DFT results

At the r²SCAN+rVV10 level, CrSn2O4(PO4)2 (P-1, #2) shows a ΔEf of -2.1 eV atom⁻¹.
According to r2SCAN meta-GGA, a neutral O vacancy in YCu3Al4O12 (Im-3) has a change in total cell magnetization due to one vacancy of 2 μ_B.
At the r2SCAN meta-GGA level, Ni8PdPt3Ir4O32 (Pmm2, #25) shows a net spin moment of 0.0 Bohr magnetons per atom.
According to DD-r²SCANH with spin-orbit coupling, Hg2Ta2O7 pyrochlore has an Eg^dir − Eg (DD-r2SCANH) of 0.58 eV.
According to r2SCAN meta-GGA, Cs4NaSnWO3F9 (R3m, #160) has an electron self-trapping energy of 1.70 eV, a self-trapped electron level depth of 3.78 eV and a self-trapping energy EST of an electron polaron on a metal or metalloid atom of 1.70 eV.
At the HSE06 hybrid DFT level, Sr2AlSi2O6N (P-421m, #113) shows a calculated bandgap energy of 5.5 eV.
According to r2SCAN meta-GGA, ordered Ba0.5Ca0.5O2 (P21/c, #14) has a cell volume per atom of 15 A^3/atom.
At the the study of a defect in HSE06 (with r²SCAN+rVV10's lattice and size correction) level, H in an interstitial position in HgAl2F6 (Fd-3m, #227) shows a donor ionisation energy EC − ED calculated with HSE06 of 3.53 eV, a defect acceptor ionization energy EA − EV calculated with HSE06 of 3.36 eV, a HSE06 ionization energy of the deepest defect level, measured from the nearer band edge of 1.61 eV and an E_f(H_i⁺, EF = E_VBM) from HSE06 referenced to H2(g) of 1.18 eV.
According to r²SCAN+rVV10, CdTe (Pbca, #61) has a cell volume per atom of 35 A^3/atom. Experimentally, CdTe (F-43m) has a volume of 34.01 Å³/atom (diffraction).
According to r²SCAN+rVV10, CsHfZrTi4GaSi9Te2 (Pmm2) has a cell volume per atom of 18 A^3/atom.
At the r2SCAN meta-GGA level, TaW (Cmmm, #65) shows a G of 77 GPa and a modulus of elasticity in tension of 209 GPa.
According to HSE06+D3, ordered AgIn0.5Ga0.5Te2 (I-4, #82) has a calculated direct band gap of 1.27 eV, a calculated band gap in the presence of spin-orbit coupling of 1.03 eV, a ρ_calc of 6.15 g cm⁻³ and a formation energy ΔEcp relative to the most competing phases of 2 meV atom⁻¹. In experiments on AgIn0.5Ga0.5Te2 (alloy, I-42d), the band gap is 1.16 eV (film, 295 K, optical absorption edge).